DFT results

crystal  space group  case  method  remark  result  expt.
CuCrAsBr  R3m  (11-20) surface, 3.7 Å film  PET-OMat-S (machine-learned potential)  -  surface energy γ 0.1 J m⁻²  -
Sc2AlInN4  P2/m  Al-site Ti, on 1 of 4 sublattice sites  PBEsol  -  substitutional energy -1.0 eV  -
C54 TiSi2  Fddd  -  PBEsol  -  volume 14 Å³/atom  volume = 14.14 Å³/atom (diffraction)
Ti2HfCN2  P3m1  +1% biaxial strain in the (0001) plane  PBE  -  mean density of states in a window of roughly ±0.4 eV centred on E_F 0.356 states/eV per atom  -
Mo2S3Se  Cm  sheet, 2 layers  r2SCAN+D3(BJ)  -  mean NN distance 2.419 Å; thickness between the outermost atoms 9.530 Å; average interlayer spacing 6.267 Å  -
NaIn2  P6/mmm  (10-11)-oriented surface, d_slab = 5.5 Å  PBE  -  mean density of states in a window of roughly ±0.2 eV centred on E_F 0.722 states/eV per atom  -
InGa3N4  P63mc  neutral Ga-on-In antisite defect, supercell size: 48 atoms  PBEsol  -  calculated max. energy gap near E_F 1.162 eV; calculated HOMO-LUMO energy gap ΔE_HL 1.162 eV  In0.25Ga0.75N (alloy, wurtzite, P63mc): band gap = 2.71 eV (film, spectroscopic ellipsometry)
TiPBr  Pmmn  Ti-site Sn, on 1 of 8 sublattice sites  rVV10  doubtful: the average over energy may be far from the value at the Fermi level itself, and can even change the other way  mean density of states in a window of roughly ±0.4 eV centred on E_F 0.303 states/eV per atom  -
ScPb2NbO6  Amm2  O-site N (next to 1 Nb, 1 Pb and 1 Sc), doped with 8.33% nitrogen  PW91  -  total spin moment per cell 1 μ_B; largest local spin magnetic moment μ_spin 0.736 μ_B  -
K2TaSbO6  P4/mmm  N substituting for O (next to 2 Ta), 16.7% N  optB88-vdW  -  total spin moment per cell 1.018 μ_B; largest local spin magnetic moment μ_spin 0.791 μ_B  -
InGaPAs  Cm  (010) surface, 8.1 Å film  PBEsol  -  electron affinity 4.0 eV  -
cubic SnTe  -  (001)-oriented surface, d_slab = 19.2 Å  HSEsol  doubtful: the step to a band edge, which was taken from another method's bands, may not hold here  electron affinity 3.8 eV  SnTe (Fm-3m): electron affinity = 4.2 eV (8e+20 carriers per cm³, from Al-Al2O3-SnTe junction, tunnelling)